Simulation summary

Within r2SCAN meta-GGA, Heusler AlHfCu₂ in Fm3̄m, #225 is found to have a bulk modulus of 149 GPa.
Within r2SCAN+rVV10, niobium oxynitride (NbON) in P4/mmm, #123 is found to have a volume of 11.7 Å³/atom. Measurements on NbON (P21/c) find a volume of 10.65 Å³/atom (diffraction).
Within r2SCAN meta-GGA, Rh₃Mo₂VTi₂C₄ in P6₃/mmc, #194 is found to have a shear modulus of 140 GPa and a Young's modulus of 357 GPa.
Within GGA-PBEsol, the (11-20) surface of CuBe3AlO5 in R3m is found to have an ionization energy of 4.70 eV.
A (134̄1)-oriented surface of Sn₇In₉PTe₁₅ in R3̄m, #166 was studied in r2SCAN+rVV10, where its surface energy equals 0.41 J/m2.
Within r2SCAN meta-GGA, the (111) surface of MnAs2 in Pa-3 is found to have a surface energy of 0.80 J/m2.
TiSnO4 in Pbcn was studied in r2SCAN meta-GGA, where its volume equals 11.1 Å³/atom.
Within r2SCAN meta-GGA, a (100)-oriented surface of ordered Ta₀.₅Nb₀.₅ in P4₂/mmc, #131 is found to have a surface energy of 2.54 J/m2.
RePt3 in R-3m was studied in r2SCAN+rVV10, where its density equals 21.49 g/cm³, its energy above competing phases equals 56 meV/atom, its cohesive energy equals 6.68 eV/atom and its states at Fermi level equals 1.02 per eV per atom.
Within r2SCAN meta-GGA, Ta2GeB3 in Cmcm is found to have a shear modulus of 169 GPa and a Young's modulus of 407 GPa.
Ag2Cd2InV3O12 in Cc was studied in G0W0 with the Bethe-Salpeter equation (from r2SCAN), where its energy of the lowest direct exciton by G0W0 and the Bethe-Salpeter equation equals 3.11 eV.
Within r2SCAN meta-GGA, Al₂Ru₃Ge₂ in I4/mmm, #139 is found to have a net moment of 0.00 μB/atom.
Within r2SCAN+rVV10, Ag₂GeTe₃ in Cc, #9 is found to have an energy of formation of -0.06 eV/atom.
Within r2SCAN meta-GGA, Zn₂Co₂₁Mn₁₅ in P1̄, #2 is found to have a net moment of 2.12 μB/atom.
Co₂ThCAs in Cmcm, #63 was studied in r2SCAN meta-GGA, where its largest atomic moment equals 0.96 μB, its magnetisation equals 0.00 T, its size of the spin polarisation at Fermi level equals 0.00 % and its lead of parallel spins over the best other order equals -13 meV per magnetic atom.
TlNa₅O₄ in Pbca, #61 was studied in r2SCAN meta-GGA, where its bulk modulus equals 52 GPa.
AgLa₄Cs₃Te₈ in R3m, #160 was studied in r2SCAN meta-GGA, where its energy of formation equals -1.62 eV/atom.
Y₂N in R3̄m, #166 was studied in r2SCAN meta-GGA, where its net moment equals 0.00 μB/atom.
Within r2SCAN+rVV10, Ni₂NbTe₃ in P2₁/m, #11 is found to have a volume of 22.8 Å³/atom.
Within HSE06 hybrid DFT, AlBiBa₂O₆ in R3̄m, #166 is found to have a computed band gap of 2.48 eV.
Within r2SCAN meta-GGA, Rb2LiInF6 in Fm-3m is found to have an electronic permittivity by r2SCAN of 2.20.
Within r2SCAN+rVV10, ordered Ga₀.₅Al₀.₅Te in R3m, #160 is found to have a shear modulus of 17 GPa and a Young's modulus of 42 GPa.
ZrGa₂Se₂S₂ in P3m1, #156 was studied in HSE06 hybrid DFT, where its computed band gap equals 1.33 eV.
LuGdSiO₅ in P2₁/c, #14 was studied in r2SCAN meta-GGA, where its density equals 7.34 g/cm³, its energy above competing phases equals 8 meV/atom and its cohesive energy equals 6.99 eV/atom.
Sc₇PbB₁₂Bi in P3m1, #156 was studied in r2SCAN+rVV10, where its density equals 5.52 g/cm³, its energy above competing phases equals 68 meV/atom, its cohesive energy equals 6.08 eV/atom and its states at Fermi level equals 0.34 per eV per atom.
Within r2SCAN meta-GGA, CoSc₃ in Pnma, #62 (remark: the magnetic order is undecided) is found to have a largest atomic moment of 0.24 μB, a magnetisation of 0.00 T, a size of the spin polarisation at Fermi level of 0.00 % and a lead of parallel spins over the best other order of -1 meV per magnetic atom.
A (001)-oriented surface of Ti₂KSi₄O₁₂ in C2/m, #12 was studied in r2SCAN meta-GGA, where its ionization energy equals 1.32 eV.
ReMoSrNaO₈ in I4̄, #82 was studied in HSE06 hybrid DFT, where its computed least direct gap equals 4.77 eV, its density equals 4.94 g/cm³ and its energy above competing phases equals 28 meV/atom.
Within r2SCAN meta-GGA, lithium pertechnetate (LiTcO₄) in P1̄, #2 is found to have a shear modulus of 17 GPa and a Young's modulus of 42 GPa.
Within r2SCAN+rVV10, Zn₂MgGdN₁₆H₃₂Cl₈ in P2/m, #10 is found to have a shear modulus of 12 GPa and a Young's modulus of 32 GPa.
Within r2SCAN+rVV10, harmonic, PtSeCl in Pmmn, #59 is found to have a lowest optical phonon at Γ (negative if imaginary) by r2SCAN of 72 cm⁻¹, a highest phonon at Γ without the LO shift by r2SCAN of 278 cm⁻¹, a lowest phonon among the waves that double the cell (negative if imaginary) by r2SCAN of -62 cm⁻¹, a most imaginary phonon (negative, or 0 if there is none) by r2SCAN of -62 cm⁻¹ and a top of the phonon spectrum by r2SCAN of 281 cm⁻¹.
RbW18Mo8Bi4 in P4/mmm was studied in r2SCAN meta-GGA, where its volume equals 18.9 Å³/atom.